Calculated properties

| formula | space group | system | method | remark | result | observed |
|---|---|---|---|---|---|---|
| Zr$_3$C$_2$ | R$\bar{3}$m | (11$\bar{2}$0) slab, 9.9 Å slab | GGA-PBEsol | - | calculated band gap 0.00 eV | - |
| TaNb$_7$N$_{12}$ | Pm | - | PET-OMAD-S (machine-learned potential) | doubtful: the cells may differ in a second way, such as a distortion that only some of them made, so their differences needn't come from the stated change | energy of mixing from Ta2N3 and Nb2N3 in the Pnma structure -1.025 meV/atom | - |
| B2 CoAl | Pm-3m | - | r²SCAN | - | density of states within about 0.4 eV of the Fermi level 0.437 states/eV per atom | - |
| ZrTaN$_3$ | Pnma | - | GGA-PBEsol | - | lowest optical phonon at the zone centre (negative if imaginary) 73.77 cm⁻¹ | - |
| Cu$_7$Ge | Fm$\bar{3}$m | - | GGA-PBEsol | doubtful | density of states within about 0.4 eV of the Fermi level 0.311 states/eV per atom | - |
| LiCN (lithium cyanide) | Pnma | Mg-on-Li substitution, 1-in-16 replacement | TASK | - | net spin moment of the cell 1 μB; largest spin moment on one atom 0.086 μB | - |
| Co$_5$NiS$_8$ | F$\bar{4}$3m | Cu-on-Ni substitution, 1-in-4 replacement | GGA-PBEsol | - | density of states within about 0.4 eV of the Fermi level 0.594 states/eV per atom | - |
| CaRuRhC$_2$ | I$\bar{4}$m2 | Ag-on-Ru substitution, 1-in-5 replacement | DFT-LDA | doubtful: it includes the strain energy of another functional's geometry | substitution energy 2.35 eV | - |
| La$_6$SbBi$_5$ | C2/m | (010) slab, 6.9 Å slab | GGA-PBEsol | doubtful | density of states within about 0.2 eV of the Fermi level 0.556 states/eV per atom | - |
| Hf$_3$Zr$_2$S$_6$Se$_4$ | P3m1 | neutral Hf vacancy (next to 6 S), 45-atom supercell, referenced to the pure elements | r2SCAN+D3(BJ) | - | formation energy 7.88 eV | - |
| CsRu2As2 | I4/mmm | (101) surface, 3.9 Å film | r²SCAN | - | surface energy 1.09 J/m2 | - |
| Co$_2$ZnGe | P4/mmm | (110) slab, 4.0 Å slab | HISS | - | net magnetic moment 0.93 μB/atom | - |
| Ca$_2$PdAu | Fm$\bar{3}$m | (110) slab, 12.5 Å slab | r2SCAN+SOC | doubtful | density of states within about 0.2 eV of the Fermi level 0.530 states/eV per atom | - |
| RuAsSe | P2$_1$/c | - | PET-OMat-S (machine-learned potential) | - | volume 18.0 Å³/atom | - |
| SnMoO$_4$ | I4$_1$md | W-on-Mo substitution, 1-in-4 replacement | HSE | not the ground state | density of states within about 0.4 eV of the Fermi level 0.035 states/eV per atom; spin polarisation near the Fermi level 99.50 %; net spin moment of the cell 8 μB; largest spin moment on one atom 1.751 μB | - |
| Cu$_3$PSe$_4$ (copper selenophosphate) | Pmn2$_1$ | Sc-on-Cu substitution (site 1 of 2), 1-in-12 replacement | HSE | - | calculated widest gap near the Fermi level 1.223 eV; calculated gap between filled and empty levels 1.223 eV | undoped Cu3PSe4 (Pmn21): band gap = 1.35 eV (optical band gap) |
| Mg$_2$C$_3$ (magnesium sesquicarbide) | P2$_1$/c | - | HSEsol | - | calculated widest gap near the Fermi level 2.378 eV; calculated gap between filled and empty levels 2.378 eV | - |
| CaSeO$_4$ (calcium selenate) | Cmce | - | r²SCAN | - | formation energy -1.82 eV/atom | CaSeO4 (phase not stated): formation enthalpy = -1112.1 kJ/mol, or -1.9211 eV/atom (powder, 298 K, solution calorimetry) |
| La4Se3S5 | P1 | - | HSE | - | formation energy -2.02 eV/atom | - |
| SrAsH | P2$_1$/m | (110) slab, 15.8 Å slab | r2SCAN+D3(BJ)+SOC | doubtful: it includes the strain energy of another functional's geometry | surface energy 0.49 J/m2 | - |
| WMo$_3$Se$_8$ | P$\bar{6}$m2 | - | DD-RSH-CAM | - | calculated widest gap near the Fermi level 1.338 eV; calculated gap between filled and empty levels 1.338 eV | - |
| Ba2ThAg2Se5 | C2/m | (010) surface, 4.3 Å film | HSE | - | surface energy 0.46 J/m2 | - |
| Ti | P6/mmm | - | GGA-PBEsol | - | density of states within about 0.4 eV of the Fermi level 1.144 states/eV per atom | - |
| AgIn2Te3I | P1 | neutral In vacancy (next to 4 Te), 28-atom cell, from the pure elements | GGA-PBEsol | - | formation energy 2.52 eV | - |
| CsNaTe | P4/nmm | (100) surface, 13.1 Å film | MVS | - | calculated band gap 2.90 eV | - |
| CoTeMoO6 | P21212 | sheet, 1 layer | rVV10 | not the ground state; doubtful | mean electron effective mass 4.68 m_e | - |
| MgHg4SeTe4 | Imm2 | (100) surface, 4.6 Å film | HSE | - | calculated smallest direct gap 2.037 eV | - |
| ZrPtAl | P-62c | neutral Xe interstitial, 36-atom cell | r²SCAN | - | largest shift of a host atom 1.257 Å | - |
| BaCa6Mg2 | P4/mmm | neutral Xe interstitial, 36-atom cell | r²SCAN | - | density of states within about 0.4 eV of the Fermi level 1.069 states/eV per atom | - |
| β-molybdenum digermanide | - | Na-on-Ge substitution, 1-in-18 replacement | rev-vdW-DF2 | - | density of states within about 0.4 eV of the Fermi level 0.389 states/eV per atom | - |
| BaI$_4$ | P$\bar{1}$ | (100) slab, 23.0 Å slab | MS1 | doubtful: it includes the strain energy of another functional's geometry | surface energy 0.12 J/m2 | - |
| Rb$_2$CdCl$_2$Br$_2$ | I4/mmm | neutral Cu in an interstitial position, simulation box of 35 atoms | DD-r2SCANH | - | largest spin moment on one atom 0.094 μB | - |